Calculated properties

1. beta-tin Si, (110) slab, 10.2 Å film: PET-OMat-S (machine-learned potential) surface formation energy 1.09 J/m²; vs expt.: Si (Fd-3m): surface energy 1.81 J/m² (single crystal, (110) face, double cantilever beam)
2. monoclinic CrCl3, freestanding sheet, 2 layers: HSE03 E_vac − E_VBM 8.22 eV
3. Os1 Zr1 [Pm-3m]: PET-MAD-S 1.6 (machine-learned potential) average volume per atom 17.5 Å3/atom; vs expt.: volume 17.37 Å³/atom (diffraction)
4. HfZrW2N4O4 [P1]: HSE06@PBE computed energy gap 1.98 eV
5. rh-In2O3: GGA-PBE ΔH_f -1.56 eV/atom; vs expt.: formation enthalpy -925.92 kJ/mol (α, 298 K)
6. rock-salt LaSe [Fm-3m], (110) slab, 8.5 Å film: r²SCAN DOS near E_F (about ±0.2 eV) 0.600 states/eV per atom
7. Y2TaNbO8 [P1], P substituting for O (site 3 of 8), 1 in 16: GGA-PBE computed maximum gap around the Fermi energy 0.976 eV, computed energy gap between occupied and unoccupied states 0.394 eV
8. Al2 Ti1, film with its surfaces parallel to the (010) planes, about 12 Å thick: DFT-LDA computed energy gap 0.00 eV
9. Hf2ZrSe6 [P-3m1], neutral Hf-on-Zr antisite, 36-atom cell, from the pure elements: MACE-MPA-0+D3(BJ) (machine-learned potential) defect formation enthalpy ΔH_f -0.08 eV
10. Ge6 Si1 Sn5 [P3m1]: GGA-PBEsol unit-cell edge length a 4.261 Å, unit-cell parameter c 20.83 Å
11. Fe1 Ni1 Pt2 [P4/mmm], (110) slab, 3.8 Å film: GGA-PBE magnetization M 1.23 μB/atom
12. B1 Co2 P1 W2 [Pmn21]: GGA-PBEsol unit-cell edge length a 3.394 Å, length of lattice vector b 5.826 Å, unit-cell parameter c 6.655 Å, crystal density 13.31 g/cm^3, average nearest-neighbor distance 2.227 Å, mean bond length at the P site for 9-fold coordination 2.382 Å
13. Cd1 P2 [I4122]: GGA-PBEsol elastic stiffness c44 42.28 GPa, Poisson's ratio ν_H in the Hill approximation 0.279
14. S1 Se1 Sn1 [P3m1], neutral vacant sulfur site (VS) (site 2 of 2), 24-atom cell, from the pure elements: revPBE+D3(BJ) (remark: doubtful: it includes the strain energy of another functional's geometry) defect formation enthalpy ΔH_f 1.98 eV
15. Al4 C6 Hf3 [R-3m], neutral vacant hafnium site (VHf) (site 1 of 2), 52-atom cell, from the pure elements: r²SCAN (remark: doubtful: it includes the strain energy of another functional's geometry) defect formation enthalpy ΔH_f 9.06 eV
16. Ca1 S3 Zr1 [Pnma], (010) slab, 7.4 Å film: GGA-PBEsol E_vac − E_VBM 5.48 eV
17. N1 Ti1 [Immm], under +1% of biaxial strain in the (110) plane: GGA-PBEsol unit-cell edge length a 2.955 Å, length of lattice vector b 3.002 Å, unit-cell parameter c 4.246 Å
18. Ni2 Pt1 [P-3m1], aluminum dopant on a nickel site (AlNi), 25% Al: GGA-PBEsol unit-cell edge length a 2.695 Å, unit-cell parameter c 6.072 Å, doped-site bond distance d_avg, averaged over the 12 nearest neighbours 2.598 Å, volumetric strain based on volume per atom 3.616 %
19. Pd1 Se1 [P63/mmc], (11-20) slab, 3.8 Å film: GGA-PBE DOS near E_F (about ±0.2 eV) 0.991 states/eV per atom
20. hexagonal close-packed Lu, (0001) slab, 5.5 Å film: r²SCAN E_vac − E_F 3.39 eV; vs expt.: Lu (hcp, P63/mmc): work function 3.3 eV
21. MgSn2O3 [C2/m], sheet, 2 layers: r2SCAN+rVV10 E_vac − E_VBM 4.83 eV
22. Bi1 Sb3 Se4 Te2, neutral vacant selenium site (VSe) (site 3 of 4) in a sheet, 20-atom cell, from the pure elements: GGA-PBEsol defect formation enthalpy ΔH_f 1.31 eV
23. Ge2 Si1 Sn3 [P3m1], nitrogen dopant on a silicon site (NSi), 1 in 4: PET-OMat-S (machine-learned potential) substitution energy E_sub 1.37 eV
24. ordered In0.25Ga0.75S [P3m1], neutral vacant sulfur site (VS) (site 4 of 4), 32-atom cell: DFT-LDA computed maximum gap around the Fermi energy 0.409 eV, computed energy gap between occupied and unoccupied states 0.409 eV
25. La1 O3 Y1 [P3m1], (11-20) slab, 7.6 Å film: GGA-PBEsol average nearest-neighbor distance 2.209 Å, film thickness (nucleus to nucleus) 5.931 Å, shortest interatomic distance 2.133 Å
26. RuNiAl2 [P4/mmm], Fe substituting for Ni, 25% Fe: GGA-PBEsol unit-cell edge length a 2.948 Å, unit-cell parameter c 5.744 Å, doped-site bond distance d_avg, averaged over the 14 nearest neighbours 2.689 Å, volumetric strain based on volume per atom -0.388 %
27. Hf3 In1 N4 [Pm-3m], neutral vacant hafnium site (VHf), 32-atom cell: WC DOS near E_F (about ±0.4 eV) 0.188 states/eV per atom
28. In1 N3 Sc2 [P-3m1]: GGA-PBE unit-cell edge length a 3.246 Å, unit-cell parameter c 15.82 Å
29. Cl4 Cs2 In1 Li1 [P4mm], tellurium dopant on a chlorine site (TeCl) (next to 1 Li), 1 in 16: PBE+D3 total spin moment per cell 1 μ_B, maximum local spin moment 0.782 μ_B
30. ordered AlP0.75As0.25 [R3m], germanium dopant on a phosphorus site (GeP) (site 2 of 3), 1 in 12: HSE (remark: doubtful) computed maximum gap around the Fermi energy 1.430 eV, total spin moment per cell 0.000 μ_B, maximum local spin moment 0.000 μ_B
31. Cu, film with its surfaces parallel to the (111) planes, about 10 Å thick, with Ni for the outermost Cu: PW91 computed energy gap 0.00 eV
32. Mg3 Mn1 Ni8 Sn4 [Pm-3m]: GGA-PBE DOS near E_F (about ±0.4 eV) 0.562 states/eV per atom, spin polarization near the Fermi level -9.67 %, maximum local spin moment 3.511 μ_B, alloy formation enthalpy from the Fm-3m parent compounds Ni2MnSn and Ni2MgSn -0.324 meV per atom